## monoclinic ordered Sc0.25Al0.75N in Cm, No. 8, Zr_Sc, in the growth limit that most favours this defect
r2SCAN with HSE06 band edges results
remark: further charges may be stable
formation energy with Fermi level at valence band top (charge +1): -2.34 eV
formation energy with Fermi level at valence band top (charge 0): 1.72 eV
formation energy with Fermi level at valence band top (charge -1): 7.15 eV
formation energy with Fermi level at valence band top (charge -2): 12.47 eV

## YAuS2 in R-3m, interstitial Y
r2SCAN+rVV10 with HSE06 band edges results
remark: further charges may be stable
zero phonon line (electron capture at charge +3): 1.81 eV
relaxation energy (electron capture at charge +3): 0.56 eV
emission peak if radiative (electron capture at charge +3): 1.25 eV
emission width at 300 K (electron capture at charge +3): 0.40 eV

## GeTe1−xSex (x = 0.133) in R3m, No. 160, disordered solid solution
HSE06 results
theoretical band gap: 0.75 eV

## hexagonal GaRhTh in P-62m, No. 189, isolated Co solute atom
r2SCAN results
remark: it replaces Rh
heat of solution at saturation: -0.01 eV
change of volume: -4.8 Å³ per solute atom

## α-PtO2 in P6_3mc, No. 186, F_O, Wyckoff position 2a at (0, 0, 0.11), chemical potentials set by the host's decomposition phases
r2SCAN+rVV10 with HSE06 band edges results
formation energy with Fermi level at valence band top (charge +1): -0.13 eV
formation energy with Fermi level at valence band top (charge 0): 1.37 eV
formation energy with Fermi level at valence band top (charge -1): 3.92 eV

## (130) orthorhombic Pt2ScSi surface in Cmcm, No. 63, Si termination above Sc
r2SCAN results
surface energy: 1.59 J/m2

## HfxTa1−xC (x = 0.233) in Fm-3m, No. 225, disordered solid solution
r2SCAN results
mixing energy: -18.0 meV/atom
interaction parameter: -0.201 eV per shared site
density: 14.04 g/cm³
volume above Vegard's law: -0.3 %

## Hf in P63/mmc, (10-12) surface, ending in Hf over 2 Hf
r2SCAN results
tensile surface stress averaged over directions: 1.4 N/m

## monoclinic BeLiN in P2_1/c, No. 14, V_Li, in the growth limit that most favours this defect
r2SCAN with HSE06 band edges results
remark: further charges may be stable
formation energy with Fermi level in mid gap: 1.44 eV

## (100) monoclinic CoCaBaN2 surface in C2/m, No. 12, N termination above Ba
r2SCAN results
remark: The ionisation energy lies outside the usual range, so it may be wrong
theoretical gap at face: 0.19 eV

## MgHg3Te4 in P-43m, Al on Mg's site, in the growth that favours it most
r2SCAN+rVV10 with HSE06 band edges results
formation energy with Fermi level in mid gap: -0.21 eV

## monoclinic AgSnO5P in C2/c, No. 15, C_O, 8f site at (0.18, 0.42, 0.9)
HSE06 results
transition level above valence band (-1/-2): 2.84 eV
transition level below conduction band (-1/-2): 0.35 eV

## orthorhombic SnO in Cmce, No. 64
r2SCAN+rVV10 results
formation energy: -1.27 eV/atom
expt.: SnO (P4/nmm): formation enthalpy -285.8 kJ/mol (298 K, Barin thermochemical tables)

## sinoite (Si2N2O), F_O-P_Si associate
r2SCAN results
lowest energy found relative to the nearest pair (charge +2, 3.34 Å apart): -0.58 eV
lowest energy found relative to the nearest pair (charge +2, 3.69 Å apart): -0.64 eV
lowest energy found relative to the nearest pair (charge +2, 3.76 Å apart): -0.66 eV
lowest energy found relative to the nearest pair (charge +2, 4.0 Å apart): -0.68 eV

## CdAlSbTe in R3m, Cd vacancy
r2SCAN+rVV10 with HSE06 band edges results
remark: further charges may be stable
unpaired electrons (charge -1): 1
unpaired electrons (charge -2): 0.00

## NaCdSb in Pnma, (101) surface, ending in NaSb over Na, from the bulk band edges
HSE06 results
electron affinity: 3.06 eV

## (001) orthorhombic Mg2BaO3 surface in Immm, No. 71, Mg termination above O, from the bulk band edges
r2SCAN results
ionization energy: 4.38 eV

## monoclinic ZrO2 in P2_1/c, No. 14, Si_Zr-V_O associate
HSE06 results
net spin moment (charge +2): 0 μB
net spin moment (charge 0): 0 μB
net spin moment (charge -1): 1 μB

## (111) cubic MgBa2SeO6 surface in Fm-3m, No. 225, a half-occupied layer of Mg termination above Ba, from the bulk band edges
HSE06 results
electron affinity: 2.04 eV

## orthorhombic NdPS in Pnma, No. 62, V_P
r2SCAN with HSE06 band edges results
unpaired electrons (charge +2): 1
unpaired electrons (charge +1): 0.00
unpaired electrons (charge 0): 1
unpaired electrons (charge -1): 0.00

## (102) tetragonal PtHfSr surface in P4/nmm, No. 129, Pt termination above Sr and Hf
r2SCAN results
tensile surface stress averaged over directions: 0.4 N/m

## rhombohedral Ba3As2O8 in R-3m, No. 166, F_O, 6c lattice site at (0, 0, 0.33) in reduced coordinates
HSE06 results
transition level above valence band (+1/-1): 3.67 eV
transition level below conduction band (+1/-1): 2.61 eV

## (011) monoclinic C7H3NO4Pb surface in P2_1/c, No. 14, H (out of C2O2H3) termination above H (out of ONH), C, a half-occupied layer of C, PbO, ON (out of ONH), Pb, C2O2H2 (out of C2O2H3) and OH
r2SCAN+rVV10 results
surface energy: 0.29 J/m2

## (001) triclinic K2S2O8 surface in P-1, No. 2, O termination above O and K, from the bulk band edges
HSE06 results
ionization energy: 8.19 eV